DFT results

compound & space group & system & theory & remark & result & measured \\
\hline
Li2NbTi & No. 123 & - & DFT (r2SCAN) & doubtful: the cell and its end members may not have kept one structure & energy of mixing from NbLi and TiLi in the Pm-3m structure 14.20 meV/atom & - \\
B2 AlPt & No. 221 & - & DFT (PBEsol) & - & lattice constant a 3.060 Å & - \\
(11-20)-oriented AlCu surface & No. 166 & 8.2 Å slab & PET-MAD-S 1.6 (machine-learned potential) & - & surface energy 1.4 J/m2 & - \\
Zr2CSn MAX phase & - & Sn-site Ga (Ga_{Sn}), Ga doping level: 25% & DFT (r2SCAN) & - & lattice constant a 3.370 Å; lattice constant c 14.49 Å; mean distance from the doped site to its 12 nearest neighbours 3.170 Å; change in volume per atom -1.537 % & - \\
Zn3MgO4 & No. 156 & Mg-site Au (Au_{Mg}), 1 out of 4 & PW91 & - & net spin moment of the cell 1 μB; largest spin moment on one atom 0.371 μB & - \\
rock-salt AlAs & Fm-3m & - & DFT (r2SCAN) & - & density of states within about 0.4 eV of the Fermi level 0.315 states/eV per atom & - \\
antifluorite Li2S & Fm-3m & Cl substituting for S, 12.5% Cl & DFT (LDA) & doubtful & net spin moment of the cell 0.015 μB; largest spin moment on one atom 0.000 μB & - \\
SnZn3MgSiO8 & No. 160 & - & DFT (r2SCAN) & - & mean electron effective mass 0.29 m_e & - \\
NiAs-type PtBi & P63/mmc & (11-20) surface, 8.7 Å film & DFT (PBEsol) & - & surface energy 0.8 J/m2 & - \\
6H-CdI2 & No. 156 & - & PBE+D3(BJ) & - & volume 35 Å³/atom & CdI2 (R-3m): volume 35.47 Å³/atom (diffraction) \\
(10-10)-oriented PtCrTe4 surface & No. 164 & 13.7 Å slab & PET-OMat-S (machine-learned potential) & - & surface energy 0.6 J/m2 & - \\
TaSi3C4 & No. 156 & C-site N (N_{C}) (site 2 of 8), N doping level: 12.5% & DFT (PBE) & - & density of states within about 0.4 eV of the Fermi level 0.195 states/eV per atom & - \\
PdK2C2 & No. 164 & neutral native K interstitial (K_{i}), relative to the pure elements, supercell of 30 atoms & DFT (PBEsol) & doubtful: it includes the strain energy of another functional's geometry & formation energy 0.4 eV & - \\
anatase HfO2 & - & - & HSE06@PBE & - & calculated band gap 6.3 eV & HfO2 (phase not stated): band gap 5.9 eV \\
(1 1 0)-oriented CrTiN2 surface & No. 123 & 8.3 Å slab & DFT (LDA) & doubtful: it includes the strain energy of another functional's geometry & surface energy 1.6 J/m2 & - \\
(0 1 0)-oriented SnGe3Se2Te2 surface & No. 8 & 8.2 Å slab & DFT (LDA) & - & ionization energy 4.8 eV & - \\
Sr8GaHg7 & Fd-3m & far pair & PET-MAD-S 1.6 (machine-learned potential) & - & interaction energy of the pair (negative for attraction) 0.005 eV & - \\
L10 AuCu & P4/mmm & (110) surface, 6.0 Å film & DFT (PBEsol) & - & mean distance to the nearest neighbour 2.643 Å; distance between the film's outermost nuclei 4.005 Å; shortest distance between two atoms 2.619 Å & - \\
ScAlN2 & P4/mmm & - & DFT (PBE) & - & bulk modulus 213 GPa & - \\
Si4GeC3 & No. 215 & neutral Si on the Ge site (Si_{Ge}), relative to the pure elements, supercell of 32 atoms & DFT (PBEsol) & - & formation energy -0.3 eV & - \\
(10-10)-oriented SnGe surface & No. 186 & H-terminated 3.7 Å slab & DFT (r2SCAN) & - & ionization energy 4.9 eV & - \\
TaNbCo6 & P-6m2 & neutral Co vacancy (site 2 of 2), 24-atom cell, from the pure elements & DFT (PBEsol) & - & formation energy 2.1 eV & - \\
TiZrN2 & No. 166 & neutral Zr on the Ti site (Zr_{Ti}), cell size N_atoms = 28 & DFT (r2SCAN) & - & density of states within about 0.4 eV of the Fermi level 0.387 states/eV per atom & - \\
Ge4Si3C3 & No. 8 & Ge-site As (As_{Ge}) (site 3 of 4), 1 out of 12 & r²SCAN+D3(BJ) & - & density of states within about 0.4 eV of the Fermi level 0.200 states/eV per atom & - \\